At the PBEsol+D3(BJ) level, Au2In2Se3S (space group No. 6) (remark: doubtful: it relaxed to a cell whose proportions differ from the given one's by over 8%) shows a computed energy band gap of 0.65 eV.
At the WC level, Al2CO (space group I-42d) (remark: doubtful: it includes the strain energy of another functional's geometry) shows a formation enthalpy of -1.26 eV per atom.
According to r²SCAN, AlP (space group P42/mnm) (remark: doubtful: two programs disagree under PBEsol) has an optical birefringence (extraordinary minus ordinary) of -0.044.
As measured, unstrained NiSi2 (Fm-3m) has a volume of 13.17 Å³/atom (diffraction). At the r2SCAN+rVV10 level, CaF2-type NiSi2 (biaxially strained by +2.4% in the (111) plane) shows a volume of 13.4 Å3/atom.
At the RPA@r2SCAN level, SnGeO4 (space group No. 119) shows a formation enthalpy of -1.76 eV per atom.
According to optPBE-vdW, Ge3Si5 (space group R3m) (+0.8% uniaxial strain along [0001]) has a volume of 21.9 Å3/atom.
At the r²SCAN level, YZr2N3 (space group No. 139) (biaxially strained by -1% in the (001) plane) shows an electronic DOS in a window of about ±0.2 eV centered on the Fermi energy of 0.252 states/eV per atom, a strain-induced change in total energy of 4.448 meV/atom and a mean in-plane stress (negative in compression) of -5.623 GPa.
As measured, unstrained SiS2 (I-42d) has a volume of 21.34 Å³/atom (diffraction). At the r2SCAN+rVV10 level, CdI2-type SiS2 (space group P-3m1) (+1.5% uniaxial strain along [11-20]) shows a volume of 18.4 Å3/atom.
As measured, unstrained Nb3Au2 (I4/mmm) has a volume of 17.34 Å³/atom (diffraction). At the LDA level, Nb3Au2 (space group No. 139) (biaxially strained by +2.4% in the (001) plane) shows a volume of 17.5 Å3/atom.
According to PET-OMAD-S+D3(BJ) (machine-learned potential), ZnGa2SnN4 (space group No. 82) (remark: without LO-TO splitting) has a highest optical phonon frequency at Γ of 658 cm-1.
At the r2SCAN+D3(BJ) level, PF3 (space group No. 40) (at p = 2 GPa) (remark: without LO-TO splitting) shows a highest optical phonon frequency at Γ of 846 cm-1.
At the PET-OMAD-S (machine-learned potential) level, In5P2As2Sb (space group Cm) shows a Debye temperature from elastic constants of 236.8 K.
According to LDA, Sr2Cd2SiGe (space group No. 99) has a volume of 24.3 Å3/atom.
At the PBEsol level, KRbAl2O4 (space group No. 82) shows a volume of 14.9 Å3/atom.
According to OFR2, LaZrGe (space group No. 129) has a formation enthalpy of -0.71 eV per atom.
In experiments on AlSb (F-43m), the smallest direct gap is 2.22 eV (single crystal, 300 K, p-type, electroreflectance). According to LDA, AlSb (space group F-43m) (+2% uniaxial strain along [110]) has a computed minimum direct energy gap of 1.103 eV.